Computed values

## dwornikite (NiSO₄·H₂O)
rVV10 results
volume: 10 Å³ per atom
experimental value: volume 9.50 Å³/atom (193 K, diffraction)

## Td-tungsten ditelluride
rVV10 results
volume: 27 Å³ per atom

## potassium triborate (space group P2₁/c)
r2SCAN0 results
volume: 12 Å³ per atom

## tongbaite (chrome carbide)
rVV10 results
volume: 9 Å³ per atom
experimental value: volume 9.02 Å³/atom (diffraction)

## D019 lanthanum trialuminide
PBE0 results
volume: 22 Å³ per atom

## palmierite-type strontium phosphate
vdW-DF2 results
volume: 14 Å³ per atom
experimental value: volume 12.76 Å³/atom (diffraction)

## tetragonal germanium dioxide
BEEF-vdW results
volume: 10 Å³ per atom
experimental value: volume 9.20 Å³/atom (diffraction)

## A-type cerium(III) oxide
revPBE+D3 results
volume: 15 Å³ per atom
experimental value: Ce2O3 (P321): volume 15.80 Å³/atom (diffraction)